hybrid DFT (HSE06) predicts that rhombohedral RbNaHg2Br6 [R-3] has a mean atomic volume of 38.0 Å³ per atom. EAM (force field) predicts that orthorhombic Ni5Cu3Au [Imm2] has a mean atomic volume of 11.8 Å³ per atom. DFT (r2SCAN) gives Mg2Sn5 [P4/mbm] a mean atomic volume of 25.4 Å³ per atom. DFT (PBEsol) predicts that monoclinic HfSn3O8 [P2] has a mean atomic volume of 12.0 Å³ per atom. DFT (PBEsol) predicts that orthorhombic Mn3WFe2B4 [Amm2] has a mean atomic volume of 9.0 Å³ per atom. DFT (PBEsol) predicts that triclinic Fe3Al2Si3 [P-1] has a mean atomic volume of 12.0 Å³ per atom. As measured, it has a volume of 12.54 Å³/atom (293 K, diffraction). optB88-vdW gives monoclinic W3SiGe5 [C2] a mean atomic volume of 15.4 Å³ per atom. DFT (PBEsol) gives In3Ga3P2Sb4 [C222] a mean atomic volume of 28.3 Å³ per atom.